Computed values

BaSrScNbO6 (space group P4/nmm) (-1.2% uniaxial strain along [110]) was studied in DFT-PBE, where its atomic volume equals 13.9 Å^3/atom.
Within revPBE+D3(BJ), cubic Ga₄PSb₃ (space group P4̄3m) (remark: doubtful) is found to have a density of states within about 0.2 eV of the Fermi energy of 0.014 states/eV per atom.
Within DFT-PBEsol, D023 hafnium trialuminide (+2% biaxial strain in the (110) plane) is found to have an atomic volume of 17.3 Å^3/atom.
hexagonal scandium mononitride (space group P6₃mc) (on the lattice of InN) was studied in DFT-PBEsol, where its average nearest-neighbor distance equals 2.147 angstrom and its ⟨dNN⟩ (Sc site, 4-fold coordination) equals 2.160 angstrom.
Experiment gives NaNiO2 (monoclinic Jahn-Teller distorted layered structure, C2/m) an ordered moment of 1 μB (powder, for Ni, neutron diffraction). Within DFT (LDA), orthorhombic sodium nickelate (space group Cmcm) (spins alternating (010) planes) is found to have a largest on-site spin moment of 0.682 μ_B.
trigonal Nb-W-Mo compound NbWMo (space group P3m1) was studied in DFT-r2SCAN, where its atomic volume equals 16.4 Å^3/atom.
In experiments on Ge (Fd-3m), the volume is 22.64 Å³/atom (298 K, diffraction). 4H-germanium was studied in PBE+rVV10L, where its atomic volume equals 23.9 Å^3/atom.
Experiment gives ZnS (cubic, F-43m) an electronic permittivity of 5.13 and a refractive index of 2.3 (at 1060 nm, 298 K). Experiment gives ZnS (wurtzite, P63mc) a size of the birefringence of 0.02. Within DFT-PBEsol, wurtzite zinc(II) sulfide is found to have a lowest optical phonon frequency at Γ (imaginary shown as negative) of 69.09 1/cm, an orientationally averaged electronic relative permittivity εr,∞ of 6.021, a long-wavelength index of refraction (isotropic average) of 2.454 and a birefringence (ne − no) of 0.026.
monoclinic manganese nickel vanadium oxide Mn₃Ni₂VO₈ (space group C2/m) was studied in PBE+U, where its formation energy per atom equals -1.91 eV atom⁻¹.
Zn2AsI (space group R3m) was studied in r²SCAN+D3(BJ), where its orientationally averaged effective hole mass (harmonic average) equals 0.182 mₑ.
Within PBE+D3(BJ), CdHgCl2Br2 (space group P21/m) (-1.6% uniaxial strain along [010]) is found to have an atomic volume of 27.6 Å^3/atom.
Experiment gives Rb2SnCl6 (Fm-3m) a formation enthalpy of -1529 kJ/mol, or -1.761 eV/atom (powder, 298 K, solution calorimetry). Within DFT-PBEsol, vacancy-ordered double perovskite Rb2SnCl6 (space group Fm-3m) is found to have a formation energy per atom of -1.55 eV atom⁻¹.